First-principles data

| compound | symmetry | system | expt. | theory | remark | result |
|---|---|---|---|---|---|---|
| Si2GeSn | P3m1, #156 | ε_biax = +2% in the (0001) plane, all other strains zero | - | PBE | - | energy difference ΔE with respect to the unstrained lattice 9.083 meV per atom; average of the two in-plane principal stresses (tension taken as positive) 2.884 GPa |
| CsCl-type RbI | Pm-3m, #221 | - | RbI (Fm-3m): band gap 5.8 eV | GW (G0W0 from LDA) | - | calculated band gap 5.22 eV |
| In3PAsSb | P3m1, #156 | - | - | PET-OMat-S (machine-learned potential) | - | formation energy from the elements -0.15 eV per atom |
| NbWAl6 | P4/mmm | at 16 GPa | - | SevenNet-0 (machine-learned potential) | - | cell volume per atom 14.3 A^3/atom |
| HfZrTi2S8 | Pm | - | - | MACE-MPA-0 (machine-learned potential) | - | lowest Γ-point phonon frequency excluding acoustic modes (imaginary reported as negative) 70.90 1/cm |
| HfZrS4 | P2/m, #10 | - | - | PBE+D3(BJ) | doubtful | electron effective mass 0.55 m₀ |
| Pb2ZrTaO6 | P4/mmm, #123 | - | - | MACE-MPA-0 (machine-learned potential) | - | cell volume per atom 14.3 A^3/atom |
| Al2NP | R3m, #160 | Pm chemical order, 50% hetero-pairs | - | r2SCAN | doubtful: it includes the strain energy of another functional's geometry | relative energy vs. R3m ordering 0.005 meV per atom |
| HfZr5N6 | C2/m | -0.75% biaxial strain in the (010) plane | - | PBEsol | - | density of electronic states g(E) within roughly 0.4 eV on either side of the Fermi level 0.307 states/eV per atom; energy difference ΔE with respect to the unstrained lattice 2.279 meV per atom; average of the two in-plane principal stresses (tension taken as positive) -3.972 GPa |
| TiN | Fm-3m, #225 | in the unit cell of HfN | unstrained TiN (Fm-3m): shear modulus 176.2 GPa, Young's modulus 450 GPa (298 K); unstrained TiN (cubic, Fm-3m): C11 625 GPa, C12 171 GPa | optB88-vdW | - | density of electronic states g(E) within roughly 0.2 eV on either side of the Fermi level 0.584 states/eV per atom; mean carrier speed at the Fermi energy 5.445 10⁵ m/s; Hill shear modulus 100.3 GPa; Young's modulus (Voigt–Reuss–Hill average) 229.3 GPa; second-order elastic constant C11 196.8 GPa; second-order elastic constant C12 62.23 GPa |
| In2PAs | R-3m, #166 | - | - | PBEsol | - | bulk elastic modulus 78 GPa |
| gamma-CuI | F-43m | -2% biaxial strain in the (111) plane | unstrained CuI (γ, F-43m): hole mass 1.4 m_e | PBE | - | hole eff. mass (directional harmonic avg.) 0.455 m₀; energy difference ΔE with respect to the unstrained lattice 5.372 meV per atom; average of the two in-plane principal stresses (tension taken as positive) -1.501 GPa |